{"compound": "RhPt3O8", "space_group": "No. 10", "method": "HSE03", "total magnetic moment per atom [Bohr magnetons per atom]": 0.08}
{"compound": "Co3Pd4Sn4", "space_group": "P3m1", "method": "PBEsol", "total magnetic moment per atom [Bohr magnetons per atom]": 0.04}
{"compound": "MnPt3", "space_group": "No. 221", "system": "on the lattice of MnNi3", "observed": "unstrained MnPt3 (Cu3Au type, Pm-3m): saturation moment per atom = 1.01 μB (0 K, ordered state)", "method": "LDA (VWN)", "total magnetic moment per atom [Bohr magnetons per atom]": 0.91}
{"compound": "EuMnO2", "space_group": "No. 166", "method": "r2SCAN+rVV10", "remark": "not the ground state", "total magnetic moment per atom [Bohr magnetons per atom]": 2.93}
{"compound": "V3ReS6Se2", "space_group": "P3m1", "system": "on the lattice of Mo3ReS6Se2", "method": "vdW-DF-cx", "total magnetic moment per atom [Bohr magnetons per atom]": 0.13}
{"compound": "BaZrNi10", "space_group": "No. 191", "method": "AM05", "total magnetic moment per atom [Bohr magnetons per atom]": 0.26}
{"compound": "CoCu4", "space_group": "No. 166", "method": "MS2", "total magnetic moment per atom [Bohr magnetons per atom]": 0.36}
{"compound": "NiFe", "space_group": "No. 10", "observed": "Fe0.5Ni0.5 (alloy, Fm-3m): saturation moment per atom = 1.65 μB (magnetisation)", "method": "PBE", "total magnetic moment per atom [Bohr magnetons per atom]": 1.64}